Cd2Os2O7 (Fd-3m): calculated and measured properties

### Bulk modulus
| source | value | notes |
|---|---|---|
| r2SCAN | 188 GPa | calculated |
| measured | 190.4 GPa | pyrochlore, single crystal, 4 K, high-pressure single-crystal X-ray diffraction |

### Lattice constant a
| source | value | notes |
|---|---|---|
| PBEsol | 10.16 Å | calculated |
| measured | 10.165 Å | pyrochlore, single crystal, 295 K, single-crystal X-ray diffraction |
| measured | 10.16 Å | pyrochlore |

### Direct gap
| source | value | notes |
|---|---|---|
| r2SCAN | 0.49 eV | calculated |
| HSE06 | 1.66 eV | calculated |
| measured | 0.15 eV | smallest direct gap, cubic pyrochlore, single crystal, optical conductivity |
| measured | 0.16 eV | smallest direct gap, pyrochlore, 0 K, optical conductivity |

### Band gap
| source | value | notes |
|---|---|---|
| PBE | 0.00 eV | calculated |
| r2SCAN | 0.36 eV | calculated |
| WC | 0.00 eV | calculated |
| LDA | 0.00 eV | calculated |
| HSE06 | 1.56 eV | calculated |
| PBEsol | 0.00 eV | calculated |
| measured | 0.08 eV | pyrochlore, resistivity |

### Debye temperature
| source | value | notes |
|---|---|---|
| r2SCAN | 463 K | calculated |
| measured | 463 K | pyrochlore, single crystal, calorimetric, heat-pulse calorimetry |
| measured | 354 K | polycrystal, calorimetric, T^3 term of heat capacity |

### Highest zone-center phonon (calculated without LO-TO splitting)
| source | value | notes |
|---|---|---|
| r2SCAN | 803 cm⁻¹ | calculated |
| measured | 774 cm⁻¹ | roughly, at 15 K, by Raman scattering, on a single crystal |
| measured | 774.3 cm⁻¹ | cubic pyrochlore, single crystal, 15 K, Raman scattering |